Computed values

PBE predicts that TiHfSr₂O₆ [Pmm2, No. 25] (+1.5% biaxial strain in the (001) plane) has a mean electron mass of 1.13 electron masses.
In the lab, TaC (rock salt, Fm-3m) at ambient pressure shows a bulk modulus of 283 GPa (single crystal, from measured single-crystal elastic constants). SevenNet-0 (machine-learned potential) predicts that cubic tantalum monocarbide (at 3 GPa) has a bulk modulus of 329 GPa.
r2SCAN predicts that Zn3Sb2 [Pn-3m] (at 4 GPa) has a volume of 23.2 Å³ per atom.
PBE predicts that TiWIr₂O₈ [Pm, No. 6] has a volume of 11.1 Å³ per atom.
PBEsol predicts that V₂TiAgO₆ [Cm, No. 8] has a mean distance from the Ag site to its 6 nearest neighbours of 2.766 Å.
optB88-vdW gives FePd₂Co [P2/m, No. 10] a density of states within about 0.2 eV of the Fermi level of 0.932 states/eV per atom, a mean Fermi velocity of 3.232 10⁵ m/s, a spin polarisation near the Fermi level of -71.70 % and a largest spin moment on one atom of 2.982 μB.
r2SCAN gives In₆P₅As [C222, No. 21] a volume of 26.2 Å³ per atom.
As measured, unstrained TiN (rock-salt, Fm-3m) has a bulk modulus of 318 GPa. PBEsol predicts that TiN [Fm-3m] (on the lattice of ZrN) has a bulk modulus of 88 GPa.
SevenNet-l3i5 (machine-learned potential) gives MoTaVC₃ [P3m1, No. 156] a shear modulus (Hill average) of 112.0 GPa, a Young's modulus (Hill average) of 299.6 GPa, an elastic constant C11 of 452.8 GPa, an elastic constant C12 of 235.3 GPa, an elastic constant C13 of 244.4 GPa and an elastic constant C33 of 407.1 GPa.
LDA gives Co₃Fe₅B₄ [Cm, No. 8] (-2.4% biaxial strain in the (010) plane) a volume of 8.1 Å³ per atom.
PBE+U predicts that rutile VO2 [P42/mnm] has a density of states within about 0.2 eV of the Fermi level of 0.604 states/eV per atom, a spin polarisation near the Fermi level of 100 % and a largest spin moment on one atom of 1.173 μB.
PET-OMat-S+D3(BJ) (machine-learned potential) predicts that AlB₇N₈ [P6̄m2, No. 187] has a volume of 10.2 Å³ per atom.
RPBE predicts that CuHgO2 [P3m1] has a density of states within about 0.2 eV of the Fermi level of 0.915 states/eV per atom and a mean Fermi velocity of 1.670 10⁵ m/s.
r2SCAN predicts that a sheet of SrBi2Te4 has an electron affinity of 4.27 eV.
PET-OMAD-S+D3(BJ) (machine-learned potential) predicts that SiO2 [Fd-3m] (-1% biaxial strain in the (111) plane) has a lowest optical phonon at the zone centre (negative if imaginary) of -129.2 cm⁻¹.
SCAN predicts that NbTaC [P2/m, No. 10] (+1% biaxial strain in the (001) plane) has a calculated band gap of 0.00 eV.
PET-OMat-S (machine-learned potential) gives Al₅GaInAs₇ [Cm, No. 8] (-1% uniaxial strain along [010]) an energy relative to the unstrained cell of 0.778 meV/atom and a uniaxial stress, positive in tension of -1.007 GPa.
r2SCAN gives Cu₂MnRb₃F₉ [P4/mmm, No. 123] a calculated gap between filled and empty bands at the mesh's k-points, which can be wider than the band gap (0 if under 0.1 eV) of 0.00 eV.
PBEsol predicts that LN [C2/m, No. 12] (+1% uniaxial strain along [010], other dimensions held) has a mean distance to the nearest neighbour of 1.965 Å, a shortest distance from Li to its first shell of neighbours of 2.027 Å and a longest distance from Li to its first shell of neighbours of 2.082 Å.
HSE06 predicts that zircon-type hafnium orthosilicate has a calculated smallest direct gap of 7.662 eV.
In experiments on AlN (P63mc), the transverse speed of sound is 6360 m/s and the Debye temperature is 1150 K (298 K). PBE gives layered hexagonal AlN [P63/mmc] a transverse speed of sound in a polycrystal of 6.017 km/s and an elastic Debye temperature of 924.8 K.
PBEsol gives V2O2S [I41md] a density of 3.912 g/cm³, a mean distance to the nearest neighbour of 1.948 Å, a lattice constant a of 5.619 Å, a lattice constant c of 8.924 Å and a mean distance from the S site to its 2 nearest neighbours of 2.239 Å.
Experimentally, BiO2 (P21/m) has a volume of 23.80 Å³/atom (298 K, diffraction). r²SCAN+rVV10 predicts that bismuth tetroxide [P4₂/mnm, No. 136] (started as Imma) has a volume of 15.3 Å³ per atom.
PBEsol predicts that hafnium germanate [C2/m, No. 12] (remark: without LO-TO splitting) has a top optical phonon of 909 cm⁻¹.
r²SCAN+rVV10 gives YSeH [P6̄m2, No. 187] (-1.2% uniaxial strain along [11-20]) an energy relative to the unstrained cell of 1.292 meV/atom and a uniaxial stress, positive in tension of -2.050 GPa.
mBJ predicts that ZrHfN₂O [Cm, No. 8] (+3% biaxial strain in the (010) plane) has a mean electron mass of 2.27 electron masses.
rSCAN predicts that LuYSi₂O₇ [C2, No. 5] has a calculated smallest direct gap of 5.368 eV.
rev-vdW-DF2 predicts that Mo₃TaS₄Se₄ [P3m1, No. 156] (-1% biaxial strain in the (0001) plane) has a strain normal to the (0001) plane of 0.409 %.
PBE predicts that TlZnYC₂ [P4̄m2, No. 115] (remark: doubtful) has a density of states within about 0.2 eV of the Fermi level of 0.385 states/eV per atom.
SevenNet-l3i5 (machine-learned potential) gives Ga₂InSbN₄ [P4̄2m, No. 111] (remark: without LO-TO splitting) a top optical phonon of 586 cm⁻¹.
LDA gives an atomically thin sheet of PtSeTe (+1% biaxial strain in its plane) a calculated band gap of 0.00 eV.
PBEsol gives ZnCd₇S₈ [P3m1, No. 156] (+0.8% biaxial strain in the (11-20) plane) a lattice constant a of 4.086 Å, a lattice constant c of 26.89 Å, a density of 4.776 g/cm³, a mean distance to the nearest neighbour of 2.485 Å, a shortest distance from S to its first shell of neighbours of 2.331 Å and a longest distance from S to its first shell of neighbours of 2.532 Å.